Calculated properties

| Crystal | Space group | Case | observed | Method | Remark | Result |
|---|---|---|---|---|---|---|
| Ta3MoC4 | No. 221 | - | - | RPA@r2SCAN | - | mixing enthalpy with respect to Fm-3m TaC and Fm-3m MoC -1.266 meV per atom |
| InLuO3 | No. 63 | - | - | DFT-r2SCAN | - | atomic volume 12 Å³ per atom |
| D022 Pd3In | - | Sb_Pd (site 2 of 2), 1 in 24 | - | DFT-PBEsol | doubtful | ΔE_sub 0.5 eV |
| 211 MAX phase Ta2AlC | - | Be_Al, 25% Be | - | DFT-HSE06 | - | electronic density of states near the Fermi level (within about 0.4 eV) 0.307 states/eV per atom |
| ScHfTe4 | P2/m | Nb substituting for Hf, 1 in 4 | - | r2SCAN+D3(BJ) | - | electronic density of states near the Fermi level (within about 0.4 eV) 0.326 states/eV per atom |
| BaMnPtO6 | P312 | - | - | LDA+U | - | calculated band gap 0.0 eV |
| BaSc2Se4O12 | No. 2 | - | - | vdW-DF2 | - | calculated largest eigenvalue gap in the neighborhood of the Fermi level 4.105 eV; calculated HOMO-LUMO energy gap ΔEHL 4.105 eV |
| Pb3CdSSe3 | - | sheet | - | BEEF-vdW | - | calculated largest eigenvalue gap in the neighborhood of the Fermi level 1.230 eV; calculated HOMO-LUMO energy gap ΔEHL 1.230 eV |
| Mo4AlSi3Ge4 | Imm2 | - | - | DFT-r2SCAN | - | calculated band gap 0.0 eV |
| Y5InSe4 | No. 87 | (1 0 0)-oriented surface, 9.2 Å film | - | DFT-HSE06 | - | electron work function 3.0 eV |
| KGa | No. 62 | H_i^0, 32-atom cell | - | DFT (LDA) | - | calculated HOMO-LUMO energy gap ΔEHL 0.000 eV |
| alpha-Li2IrO3 | C2/m | - | highest zone-centre phonon = 640 cm⁻¹ (powder, micro-Raman) | DFT-PBEsol | without LO-TO splitting | highest phonon wavenumber at q = 0 (without LO–TO splitting) 673 cm^-1 |
| yttrium indate | No. 185 | - | - | r2SCAN+D3(BJ)-ATM | - | formation enthalpy -2.9 eV atom⁻¹ |
| MgHgZn2S4 | No. 160 | (11-20)-oriented surface, 3.9 Å film | - | PET-OMat-S (machine-learned potential) | - | surface energy σ 0.3 J/m2 |
| ScPt2Zn2Ga2 | R-3m | (0001) surface, 6.9 Å film | - | PET-MAD-S 1.6 (machine-learned potential) | - | surface energy σ 1.3 J/m2 |
| titanium(IV) sulfide | No. 186 | - | TiS2 (P-3m1): formation enthalpy = -407 kJ/mol (powder, thermochemical tables of Kubaschewski et al.) | MACE-MPA-0 (machine-learned potential) | doubtful: it includes the strain energy of another functional's geometry | formation enthalpy -1.3 eV atom⁻¹ |
| TiTaC2 | No. 166 | Mn_Ta (site 1 of 2), 8.33% Mn | - | DFT-PBEsol | - | a-axis length 3.086 angstrom; lattice parameter c 60.29 angstrom; avg. dopant–NN distance (6 neighbors) 2.140 angstrom; relative change in volume per atom -0.877 % |
| CuSO4 | - | sheet | - | DFT-HSE06 | - | CBM depth below vacuum 5.6 eV |
| Mo2GeSi3 | No. 99 | (1 1 0)-oriented surface, 9.1 Å film | - | DFT-PBEsol | - | electron work function 4.3 eV |
| BaCaAuO2Cl | P2/m | - | - | TM | - | hole effective mass (harmonic mean over directions) 2.806 mₑ; mixing enthalpy with respect to R-3m Ba2AuO2Cl and R-3m Ca2AuO2Cl 31.87 meV per atom |
| Ga2Ti2O7 | No. 14 | Zn_Ga, 1 in 8 | - | DFT-HSE06 | - | ΔE_sub 3.2 eV |
| BeZnS2 | No. 33 | (1 0 0)-oriented surface, 9.3 Å film | - | DFT-HSE06 | - | calculated smallest direct gap 4.319 eV |
| Cr3Si-type Nb3Si | - | Pt_Nb, 1 in 24 | - | r2SCAN+rVV10 | - | electronic density of states near the Fermi level (within about 0.4 eV) 0.819 states/eV per atom |
| BaMg3 | No. 225 | (1 1 0)-oriented surface, 16.5 Å film | - | DFT (LDA) | - | electronic density of states near the Fermi level (within about 0.2 eV) 0.811 states/eV per atom |
| Mg2CoBr6 | No. 162 | two-dimensional crystal, 2 layers | - | HSEsol | - | ionisation energy 7.8 eV |
| Ca2Zn7Al | No. 115 | - | - | HISS | - | electronic density of states near the Fermi level (within about 0.4 eV) 0.363 states/eV per atom |
| CaGa4O7 | No. 15 | Ge_Ga (site 1 of 2), 1 in 8 | - | DFT-PBEsol | - | calculated largest eigenvalue gap in the neighborhood of the Fermi level 2.473 eV; calculated HOMO-LUMO energy gap ΔEHL 0.000 eV |
| CoPd5As | No. 123 | v_Co^0, 28-atom cell | - | PBEsol+DMFT | - | largest lasting magnetic moment of any d shell in the paramagnetic regime 1.927 μB; largest unscreened (instantaneous) d-shell local moment 2.029 μB |
| CaMgZn2Al2 | No. 164 | v_Mg^0, 36-atom cell, from the pure elements | - | DFT-HSE06 | doubtful: it includes the strain energy of another functional's geometry | formation energy 1.1 eV |
| thallium chloroplatinate | No. 225 | (1 1 1)-oriented surface, 22.4 Å film | - | DFT-PBEsol | - | surface energy σ 0.1 J/m2 |
| Lu2Au2In | No. 127 | (1 0 0)-oriented surface, 7.7 Å film | - | DFT-HSE06 | - | electron work function 3.7 eV |
| ZrPdAs | No. 157 | Pd_Zr^0, 27-atom cell | - | DFT-PBEsol | - | electronic density of states near the Fermi level (within about 0.4 eV) 0.486 states/eV per atom |